1. ScIn3AlN5 (Imm2): SevenNet-l3i5 (machine-learned potential) shear modulus (VRH average) 52.19 GPa, E_Hill 138.7 GPa, Poisson's ratio (Voigt–Reuss–Hill average) 0.329, longitudinal wave speed c_L in a polycrystal 6.080 km s⁻¹, isotropic aggregate V_S 3.069 km s⁻¹, Debye temperature (elastic) 419.4 K
2. WNb2 (P-1): DFT (PBEsol) near-Fermi-level density of states (DOS, window half-width ≈ 0.2 eV) 0.936 states/eV per atom
3. Mg6BiSbN (F-43m), +3% biaxial strain parallel to (001), zero out-of-plane strain: hybrid DFT (HSE06) near-Fermi-level density of states (DOS, window half-width ≈ 0.2 eV) 0.316 states/eV per atom
4. As4Se5 (P21/m): PBEsol+D3 calculated E_g 1.3 eV
5. Pt4CuZn3 (I4/mmm), +1.5% isotropic strain within the (110) plane: DFT (r2SCAN) calculated E_g 0.0 eV
6. ordered WS1.5Se0.5 (Cm): GFN1-xTB (tight binding) (remark: doubtful: it relaxed to a cell whose proportions differ from the given one's by over 8%) V/N 17 Å3/atom
7. MAX-phase Nb2GaC, ε_[0001] = -1%, uniaxial: DFT (PBEsol) near-Fermi-level density of states (DOS, window half-width ≈ 0.2 eV) 0.428 states/eV per atom, E_strain 0.887 meV/atom, uniaxial normal stress (compression negative) -2.086 GPa
8. C14 TiCr2 (P63/mmc), at 9 GPa: hybrid DFT (HSE06) near-Fermi-level density of states (DOS, window half-width ≈ 0.4 eV) 0.423 states/eV per atom
9. C14H20AuF12N2O2 (P2/c): r²SCAN+D4 E_f -0.7 eV atom⁻¹
10. InCl3, nanosheet, constrained to the InBr3 lattice: DFT (PBEsol) E_vac − E_CBM 4.7 eV
11. Ti4C3As (R-3m): DFT (r2SCAN) mass density 5.337 g cm⁻³, avg. NN distance r_NN 2.196 Å, cell length a 3.149 Å, lattice parameter c 32.87 Å, mean As-site bond distance (CN = 12) 2.891 Å
12. WAu5 (P-62m), -1.2% isotropic strain within the (0001) plane: DFT (r2SCAN) near-Fermi-level density of states (DOS, window half-width ≈ 0.2 eV) 0.598 states/eV per atom, E_strain 4.960 meV/atom, mean biaxial stress (tension positive) -3.839 GPa
13. Ir2BC3 (Fmm2): hybrid DFT (HSE06) minimum optical phonon frequency ω_min at the Γ point (imaginary modes negative) 87.55 cm^-1
14. MgCd2ZnSe4 (P-42m): HSEsol calculated smallest direct gap 2.076 eV, reciprocal of the direction-averaged inverse hole effective mass 0.333 m0
15. ordered ZnS0.25Se0.75 (Amm2): DFT (PBEsol) effective mass of electrons 0.11 m0
16. S (C2/c), P = 3 GPa: DFT (LDA) V/N 19 Å3/atom; vs lab value: S (C2/c) at ambient pressure: volume = 24.55 Å³/atom (163 K, diffraction)